MgO₂Zn in #123 by HSE06@PBE → calculated E_gap 3.72 eV [measured: Mg0.5Zn0.5O (alloy): band gap = 4.5 eV (film, metastable solid solution)]
Li₂NaS₃ in #38 by PBEsol (remark: doubtful: the cell and its end members may not have kept one structure) → ΔH_mix relative to NaS (P-62m) and LiS (P-62m) 34.16 meV atom⁻¹
SrCo2As2 in I4/mmm, (101) surface, 7.5 Å film by r2SCAN (remark: doubtful) → work function φ 3.93 eV
GeO₈SiTh₂ in #119, neutral Si vacancy (V(Si)), 48-atom host supercell, chemical potentials taken from the elemental phases by PBEsol → E_f 15.60 eV
mercuric telluride in #216, (110) face, film 11.5 angstroms in thickness by r2SCAN → calculated E_gap 0.62 eV [measured: bulk HgTe (F-43m): band gap = 0 eV (a semimetal, at an unstated temperature)]
3C-SiC in F-43m by Tersoff (force field) → maximum zone-centre vibrational frequency of the computational cell 989.7 1/cm, ΔE_mix vs. Fd-3m C and Fd-3m Si -164.6 meV atom⁻¹
1T-platinum diselenide by PBE+D3(BJ) → average volume per atom 19.7 Å³ per atom [measured: volume = 20.18 Å³/atom (diffraction)]
Mo4SSeTe6 in Pm, In substituting for Mo (site 1 of 4), 1 in 8 by MACE-MPA-0 (machine-learned potential) (remark: doubtful: it includes the strain energy of another functional's geometry) → ΔE_sub 2.58 eV